{"compound": "alpha-Ta5Si3", "space_group": "I4/mcm", "system": "-0.8% biaxial strain in the (001) plane", "method": "DFT-PBEsol", "volume per atom [Å³ per atom]": 15.5, "experiment": "unstrained Ta5Si3 (I4/mcm): volume 15.44 Å³/atom (diffraction)"}
{"compound": "Co₂ZrSi₂", "space_group": "I4/mmm, No. 139", "system": "-1.5% [110] uniaxial strain", "method": "DFT (LDA)", "volume per atom [Å³ per atom]": 12.7}
{"compound": "CdHgAsCl", "space_group": "P3m1, No. 156", "system": "at a pressure of 0.5 GPa", "method": "PET-OMat-S (machine-learned potential)", "volume per atom [Å³ per atom]": 31.1}
{"compound": "cubic Laves phase LuAl2", "space_group": "Fd-3m", "method": "DFT-r2SCAN", "volume per atom [Å³ per atom]": 19.1}